Simulation summary

formula & symmetry & functional & volume per atom [Å³/atom] & lab value \\
\hline
lithium gallium oxide & No. 26 & r2SCAN+rVV10 & 11 & LiGaO2 (Pna21): volume = 10.75 Å³/atom (diffraction) \\
RuOsTe4 & P21/c & r2SCAN+rVV10 & 22 & - \\
Ti5Fe4Hg2 & No. 139 & DFT-r2SCAN & 15 & - \\
NaOH·H2O & No. 61 & r2SCAN+rVV10 & 9 & - \\
FeNiB & C2 & DFT-r2SCAN & 9 & - \\
YbGe2As2 & No. 166 & r2SCAN+D4 & 22 & - \\
AgCuAl2Te4 & I-4 & DFT-r2SCAN & 29 & - \\
AgOsO3 & R-3c & DFT-r2SCAN & 11 & - \\